DFT results

Calculations on 2H-MoTe2 (P63/mmc, #194) with r²SCAN+rVV10 yield an atomic volume of 25.8 Å3/atom. As measured, it has a volume of 24.96 Å³/atom (diffraction).

With PBEsol, we obtain for BaInPdSn (R3m, #160) an atomic volume of 28.4 Å3/atom.